Calculated properties

crystal; space group; method; remark; phonon-limited resistivity at 300 K [μΩ cm]; lab value
AgCuAl; F4̄3m, No. 216; PBEsol; doubtful; 6.0; -
CrB-type NbB; Cmcm; PBEsol; -; 8.9; resistivity = 64.5 μΩ cm (293 K, compiled value from a 1956 measurement)